Computed values

monoclinic Al₇BN₈ [Cm, No. 8] was studied in r2SCAN, where its thermal expansion at 300 K (a) equals 2.3 ppm/K, its thermal expansion at 300 K (b) equals 4.6 ppm/K and its thermal expansion at 300 K (c) equals 3.7 ppm/K.
Within r2SCAN, ScNiGa2 [Cmcm] is found to have a thermal expansion at 300 K (a) of 13.1 ppm/K, a thermal expansion at 300 K (b) of 12.0 ppm/K and a thermal expansion at 300 K (c) of 12.1 ppm/K.
hexagonal Nb₃Se₄ [P6₃/m, No. 176] was studied in r2SCAN, where its thermal expansion at 300 K (a) equals 8.7 ppm/K, its thermal expansion at 300 K (b) equals 8.7 ppm/K and its thermal expansion at 300 K (c) equals 10.4 ppm/K.
monoclinic Sr₂TaN₃ [C2/c, No. 15] was studied in r2SCAN, where its thermal expansion at 300 K (a) equals 4.3 ppm/K, its thermal expansion at 300 K (b) equals 12.3 ppm/K and its thermal expansion at 300 K (c) equals 12.7 ppm/K.
Within r2SCAN, CdP2 [Pna21] is found to have a thermal expansion at 300 K (a) of 5.5 ppm/K, a thermal expansion at 300 K (b) of 8.3 ppm/K and a thermal expansion at 300 K (c) of 6.3 ppm/K.
In the lab, In2O3 (Ia-3) shows a linear thermal expansion coefficient of 6.9 10⁻⁶/K (293 K) and a linear thermal expansion coefficient of 7.2 10⁻⁶/K (300 to 1273 K). corundum-type In₂O₃ was studied in r2SCAN, where its thermal expansion at 300 K (a) equals 5.7 ppm/K, its thermal expansion at 300 K (b) equals 5.7 ppm/K and its thermal expansion at 300 K (c) equals 7.3 ppm/K.
As measured, Si2ON2 (Cmc21) has a linear thermal expansion coefficient of 4.3 10⁻⁶/K (ceramic, 298 to 1273 K) and a linear thermal expansion coefficient of 2.86 10⁻⁶/K (polycrystal, 100% dense, 293 to 473 K, differential dilatometry). Within r2SCAN, Si2ON2 [Cmc21] is found to have a thermal expansion at 300 K (a) of -0.5 ppm/K, a thermal expansion at 300 K (b) of 2.2 ppm/K and a thermal expansion at 300 K (c) of 1.7 ppm/K.
In the lab, Zr (α, P63/mmc) shows a linear thermal expansion coefficient of 5.7 10⁻⁶/K (single crystal, in the basal plane). In the lab, Zr (α, hcp (A3), P63/mmc) shows a linear thermal expansion coefficient of 6.389 10⁻⁶/K (along c, 293 K, Hf content below 0.01%). omega-phase Zr was studied in r2SCAN, where its thermal expansion at 300 K (a) equals 9.2 ppm/K, its thermal expansion at 300 K (b) equals 9.2 ppm/K and its thermal expansion at 300 K (c) equals 1.9 ppm/K.
Within r2SCAN+rVV10, tetragonal Cd₅TeS₄ [I-4m2, No. 119] is found to have a thermal expansion at 300 K (a) of 3.2 ppm/K, a thermal expansion at 300 K (b) of 3.2 ppm/K and a thermal expansion at 300 K (c) of 2.5 ppm/K.
Within r2SCAN, GeSiO4 [P3121] is found to have a thermal expansion at 300 K (a) of 10.4 ppm/K, a thermal expansion at 300 K (b) of 10.4 ppm/K and a thermal expansion at 300 K (c) of 2.7 ppm/K.
Measurements on Cu2GeS3 (high-temperature cubic, F-43m) find a linear thermal expansion coefficient of 7.2 10⁻⁶/K (polycrystal). orthorhombic Cu₂GeS₃ [Imm2, No. 44] was studied in r2SCAN, where its thermal expansion at 300 K (a) equals 13.2 ppm/K, its thermal expansion at 300 K (b) equals 10.7 ppm/K and its thermal expansion at 300 K (c) equals 11.2 ppm/K.
Measurements on Ti (P6/mmm) find a linear thermal expansion coefficient of 8.44 10⁻⁶/K (polycrystal, in the basal plane, 300 K, X-ray diffraction) and a linear thermal expansion coefficient of 8.25 10⁻⁶/K (polycrystal, along c, 300 K, X-ray diffraction). omega-phase Ti was studied in r2SCAN, where its thermal expansion at 300 K (a) equals 13.4 ppm/K, its thermal expansion at 300 K (b) equals 13.4 ppm/K and its thermal expansion at 300 K (c) equals 3.4 ppm/K.